First-principles data

- Ga2AlAsSb2 [P3m1], +1.5% uniaxial strain along [0001]: HSE06 mean atomic volume 27.3 Å^3/atom
- In3GaAs2NSb [Cm]: r2SCAN mean atomic volume 24.9 Å^3/atom
- Mg₂SiO₄ [Cmc2₁, No. 36], +2.4% biaxial strain in the (001) plane, other dimensions held: r²SCAN+D3(BJ) orientationally averaged electronic relative permittivity εr,∞ 3.118, direction-averaged n(0) 1.766; vs expt.: unstrained Mg2SiO4 (forsterite): refractive index 1.65 (at 589 nm, mean of principal indices)
- CoInSi [P21/m], +1% biaxial strain in the (010) plane: r2SCAN largest Si–ligand distance in the first coordination shell 2.534 Å, lattice strain Δd/d0 of the (010) planes -0.927 %
- Ru₃Mo₅ [P4/mmm, No. 123]: PBEsol frequency of the lowest Γ-point optical mode (negative values denote imaginary frequencies) -77.91 cm-1
- Al₃CuNiCo [P3m1, No. 156]: r2SCAN lattice constant a 4.061 Å, lattice constant c 5.018 Å, density ρ 6.074 g/cm3, ⟨dNN⟩ 2.455 Å, minimum distance from Co to its nearest neighbors 2.471 Å, largest Co–ligand distance in the first coordination shell 2.862 Å
- WSi₂ [Fddd, No. 70]: r2SCAN density of states N(E) averaged over approximately EF ± 0.4 eV 0.277 states/eV per atom, maximum phonon frequency at Γ (simulation cell) 434.5 cm-1
- VNbTaN₃ [Amm2, No. 38]: PET-OMAD-S (machine-learned potential) (remark: without LO-TO splitting) highest Γ-point phonon frequency 612 cm-1
- SnAu [Fddd, No. 70]: HSE06 computed VBM–CBM gap 0.00 eV; vs expt.: SnAu (B8_1, P63/mmc): band gap 0 eV (a metal, no gap)
- Ga₂Se₂Te [I4₁md, No. 109]: r²SCAN+D3(BJ)-ATM (remark: doubtful: it includes the strain energy of another functional's geometry) enthalpy of formation -0.61 eV/atom
- La2CdSi2 [Immm]: r2SCAN enthalpy of formation -0.61 eV/atom
- In₄AsN₃ [Pm-3m, No. 221]: HISS density of states N(E) averaged over approximately EF ± 0.4 eV 0.119 states/eV per atom, maximum phonon frequency at Γ (simulation cell) 358.3 cm-1
- BiCaSbF₈ [Cm, No. 8]: r²SCAN+D3(BJ) harmonic mean of the directional hole effective masses 2.129 mₑ
- Ni₂CoIrSi₂ [P4mm, No. 99]: r2SCAN enthalpy of formation -0.42 eV/atom
- In₄Sb₃P [Cm, No. 8]: r2SCAN average bond length from Sb to its 4 closest atoms 2.816 Å, average bond length from P to its 4 closest atoms 2.641 Å
- AlSb, at 1 GPa: r2SCAN (remark: without LO-TO splitting) highest Γ-point phonon frequency 322 cm-1; vs expt.: AlSb (F-43m) at ambient pressure: highest zone-centre phonon 319 cm⁻¹ (infrared reststrahlen reflectivity)
- TaNO [C2/m, No. 12]: PET-OMat-S (machine-learned potential) mean atomic volume 13.7 Å^3/atom; vs expt.: volume 13.51 Å³/atom (diffraction)
- GaAsSe₄ [P-42c, No. 112]: LDA (remark: doubtful: it relaxed to a cell whose proportions differ from the given one's by over 8%) electron effective mass m* 0.57 mₑ
- CdCs₂Se₂ [Ibam, No. 72]: MACE-MPA-0 (machine-learned potential) modulus of rigidity (Hill average) 4.73 GPa, aggregate Young's modulus Y (VRH) 12.89 GPa, maximum phonon frequency at Γ (simulation cell) 163.5 cm-1, νH 0.362, isotropic aggregate VP 2.216 km/s, polycrystalline transverse sound velocity 1.031 km/s
- Rh₂IrV [P4/mmm, No. 123]: r²SCAN+rVV10 (remark: doubtful: it includes the strain energy of another functional's geometry) energy relative to the composition-weighted average of VIr₃ and VRh₃ in their Pm-3m forms -6.960 meV/atom
- CdMgF₄ [I4₁md, No. 109]: PBEsol enthalpy of formation -2.81 eV/atom
- PdW₃ [Pm-3n, No. 223]: HSE06 (remark: doubtful: it includes the strain energy of another functional's geometry) enthalpy of formation 0.27 eV/atom
- CsCl-type CoSi [Pm-3m, No. 221], +1% uniaxial strain along [001]: r2SCAN frequency of the lowest Γ-point optical mode (negative values denote imaginary frequencies) 287.8 cm-1
- Mg2Zn3Se5 [I4/mmm]: r²SCAN+D3(BJ)-ATM computed VBM–CBM gap 0.00 eV
- Mo₂WTaN₄ [Amm2, No. 38]: PBEsol (remark: without LO-TO splitting) highest Γ-point phonon frequency 626 cm-1
- tetragonal SrC₂, +2.4% biaxial strain in the (110) plane: PBEsol0 computed VBM–CBM gap 3.67 eV
- Rh₃Cu [I4/mmm, No. 139]: PET-OMAD-S (machine-learned potential) enthalpy of formation 0.04 eV/atom
- TiNbGe₂ [P2/m, No. 10], on the lattice of HfTiGe2: HSE06 density of states N(E) averaged over approximately EF ± 0.2 eV 0.420 states/eV per atom, mean carrier speed at the Fermi energy 4.977 10⁵ m/s
- Ga₃VZr₂ [R-3m, No. 166]: HSE06 K0 121 GPa
- PbAuNaTe₂ [P2/c, No. 13]: N12 computed VBM–CBM gap 1.03 eV
- Al₃GaN₃As [Pm, No. 6], +0.8% uniaxial strain along [100]: LDA mean atomic volume 12.9 Å^3/atom
- Cu₂LiY₃ [P4/mmm, No. 123], on the lattice of Y3PdCu2: PBEsol density of states N(E) averaged over approximately EF ± 0.2 eV 0.701 states/eV per atom, ħω_p (directional average) 4.340 eV, ab-plane unscreened plasma frequency 4.663 eV, ωp ∥ c 3.608 eV, ρ × λ (directional average) 12.59 10⁻¹⁶ Ω m², in-plane ρ0 × λ (⊥ c) 11.16 10⁻¹⁶ Ω m²